DFT results

| compound | symmetry | case | theory | remark | result | expt. |
|---|---|---|---|---|---|---|
| Pd3AgCu3AuIn4 | P3m1 | - | r2SCAN | doubtful: the cell and its end members may not have kept one structure | mixing enthalpy with respect to P3m1 Pd₃AgCu₄In₄ and P3m1 Pd₃AgAu₄In₄ -6.678 meV per atom | - |
| InGa3Sb4 | Pm-3m | - | SevenNet-0 (machine-learned potential) | - | θD^el 193.3 K | - |
| Sc₄ZrZn | P4/mmm | point defect Au_Zn, substitution level 1/4 | HSE06 | - | DOS within ~0.4 eV of EF 0.865 states/eV per atom | - |
| Au₃Ag₇ | C2/m | - | r2SCAN | - | DOS within ~0.2 eV of EF 0.264 states/eV per atom | - |
| ordered Hf₀.₂Ti₀.₈N | Immm | - | PBEsol | - | min. optical phonon freq. at Γ (imag. as negative) 147.0 1/cm | - |
| SrAu₂SiTe₃Se | P1 | - | r2SCAN | - | formation enthalpy -0.62 eV atom⁻¹ | - |
| VW₅Mo₆ | Immm | point defect Re_Mo (next to 2 V and 6 W), substitution level 1/12 | PBEsol | doubtful: it relaxed to a cell whose proportions differ from the given one's by over 8% | DOS within ~0.4 eV of EF 0.515 states/eV per atom | - |
| Mo₇Ag | P4/mmm | point defect Cᵢ⁰, 32-atom simulation cell | r2SCAN | - | largest displacement of a host atom 0.464 Å | - |
| Zr3O | P6322 | Bi substituting for Zr, 1 in 18 | r²SCAN+SOC | - | DOS within ~0.4 eV of EF 0.650 states/eV per atom | - |
| FeZnSn2O6 | R3 | - | PBEsol | - | DOS within ~0.4 eV of EF 0.368 states/eV per atom; spin polarization ratio near the Fermi energy -94.85 %; largest single-site spin moment (m_max) 3.531 μ_B | - |
| Pb₄GeTe₅(100) slab | I4 | 15.0 Å thick film | LDA | - | electron affinity (EA) 4.03 eV | - |
| IrCu3 | R-3m | (11-20) surface, 7.8 Å film | r2SCAN | doubtful | DOS within ~0.2 eV of EF 0.576 states/eV per atom | - |
| Ta₃Ir | Pm-3n | - | r2SCAN | - | V/N 17.0 A^3/atom | - |
| AlNbCN(11-20) slab | P3m1 | 8.1 Å thick film | r²SCAN+SOC | - | DOS within ~0.2 eV of EF 0.233 states/eV per atom | - |
| Cu₅Al₂(0001) slab | R-3m | 14.3 Å thick film | r²SCAN+rVV10 | doubtful: it includes the strain energy of another functional's geometry | surface energy σ 1.89 J/m^2 | - |
| Zr₆BiSb₂O₆ | Fmmm | - | r2SCAN | - | formation enthalpy -2.49 eV atom⁻¹ | - |
| Pd₈Au(100) slab | I4/mmm | 12.4 Å thick film | HSEsol | - | calculated bandgap energy 0.00 eV | - |
| AgSnInSe₃ | Cmcm | - | PET-MAD-S 1.6+D3(BJ) (machine-learned potential) | - | V/N 24.6 A^3/atom | - |
| K2TeI4 | I4/mmm | - | PBEsol | - | V/N 43.0 A^3/atom | - |
| Rb5H3Cl2 | C2/m | (100) surface, 18.7 Å film | HSE03 | - | E_vac − E_VBM 3.25 eV | - |
| SrMoO₄ | C2/c | - | HSE06 | - | calculated largest energy gap near the Fermi level 5.395 eV; calculated electronic gap between occupied and empty levels 5.395 eV | - |
| Y₃PS₂(11-20) slab | P-3m1 | 7.8 Å thick film | MS-PBEl | - | DOS within ~0.2 eV of EF 0.493 states/eV per atom | - |
| BaMgPdAl(11-20) slab | R3m | 11.2 Å thick film | HSE12s | - | calculated bandgap energy 0.00 eV | - |
| β-ZnP₂ | - | - | HSE12 | - | calculated largest energy gap near the Fermi level 1.693 eV; calculated electronic gap between occupied and empty levels 1.693 eV | band gap 1.6 eV (a direct gap, at an unstated temperature, from exciton absorption spectra) |